## orthorhombic Li4C2PN3 (Amm2, orthorhombic), [001] axis strained uniaxially by -1.2%
HSE06@PBE results
calculated smallest direct gap: 2.911 eV

## PtS2 (P63/mmc)
rVV10 results
density of states within about 0.2 eV of the Fermi level: 0.690 states/eV per atom
energy relative to the octahedral (1T) structure: 542.2 meV/atom

## orthorhombic KBiSn2O6 (Amm2, orthorhombic), [010] axis strained uniaxially by -2%
SevenNet-0+D3(BJ) (machine-learned potential) results
volume: 13.8 Å³/atom

## CuAlCr4S8 (F-43m)
PBEsol results
lattice constant a: 9.817 Å
density: 3.896 g/cm³
mean distance to the nearest neighbour: 2.290 Å
shortest distance from Al to its first shell of neighbours: 2.274 Å
longest distance from Al to its first shell of neighbours: 2.274 Å
expt.: a = 9.941 Å (300 K, synchrotron powder XRD)

## hexagonal GaBP2 (P-6m2, hexagonal)
rVV10 results
shear modulus (Hill average): 23.82 GPa
Young's modulus (Hill average): 61.59 GPa
elastic constant C11: 228.6 GPa
elastic constant C12: 113.9 GPa
elastic constant C13: 1.54 GPa

## rhombohedral Al4C2Si (R3m, rhombohedral)
PET-MAD-S 1.6 (machine-learned potential) results
bulk modulus: 103 GPa

## Mo3ReS8 (P-6m2), at 6 GPa
r2SCAN+D3(BJ)-ATM results
volume: 16.4 Å³/atom

## cubic Sc2Zr2O7 (Fd-3m, cubic)
r2SCAN+D3(BJ) results
remark: without LO-TO splitting
highest zone-center phonon: 809 cm-1

## BaSnZr2O6 (Pmm2), -3.6% biaxial strain in the (010) plane
PBE results
electron effective mass: 0.86 m_e

## C15 ScAl2 (Fd-3m, cubic), (001)-plane biaxial strain: +1.5%
r²SCAN results
lowest optical phonon at the zone centre (negative if imaginary): 166.5 cm⁻¹

## gamma-Fe2SiO4, in the unit cell of Co2SiO4
PBE results
density of states within about 0.4 eV of the Fermi level: 0.402 states/eV per atom
spin polarisation near the Fermi level: -99.92 %
largest spin moment on one atom: 3.421 μB
expt.: unstrained Fe2SiO4 (olivine, Pnma): ordered moment 3.9 μB (for Fe, Fe II site, neutron diffraction)

## tetragonal Sr2ScNbO6 (P4/mmm, tetragonal)
SevenNet-l3i5 (machine-learned potential) results
formation energy: -3.02 eV/atom

## α-cristobalite SiO2 (P41212, tetragonal)
PBEsol results
lowest optical phonon at the zone centre (negative if imaginary): 45.37 cm⁻¹
mean electronic relative permittivity: 2.254
expt.: electronic permittivity 2.21 (in the basal plane)

## orthorhombic Nb2S5 (Pbam, orthorhombic)
PET-MAD-S 1.6 (machine-learned potential) results
volume: 27.5 Å³/atom

## Mg2ZnSTe2 (P3m1)
HSEsol results
calculated smallest direct gap: 1.375 eV

## WMoS4, sheet, +2% uniaxial strain in its plane, at right angles to a shortest lattice vector
LDA results
ionization potential: 6.09 eV

## MoS2, nanosheet, biaxially strained in plane by +1%
non-SCC DFTB+LJ (tight binding) results
energy relative to the unstrained cell: 5.718 meV/atom
mean in-plane stress, positive in tension: 2.829 N/m

## Hg2SeTe (R3m)
PET-MAD-S 1.6+D3(BJ) (machine-learned potential) results
bulk modulus: 44 GPa

## klockmannite CuSe, under an applied pressure of 10 GPa
PBEsol results
density of states within about 0.4 eV of the Fermi level: 0.288 states/eV per atom

## trigonal GaAl2BN4 (P3m1, trigonal), under an applied pressure of 9 GPa
PBEsol results
calculated smallest direct gap: 3.642 eV

## trigonal AgSbOTe (P3m1, trigonal), under an applied pressure of 4 GPa
PBE+D3(BJ) results
volume: 19.6 Å³/atom

## tetragonal Cs2Ba2Cl3Br3 (P-4m2, tetragonal)
MACE-MPA-0 (machine-learned potential) results
remark: without LO-TO splitting
highest zone-center phonon: 211 cm-1

## tetragonal AgTlSe2 (I-4m2, tetragonal)
r2SCAN+rVV10 results
density of states within about 0.2 eV of the Fermi level: 0.587 states/eV per atom
mean Fermi velocity: 5.382 10⁵ m/s

## chalcopyrite BeSiN2 (I-42d)
HSE06@PBE results
calculated smallest direct gap: 4.890 eV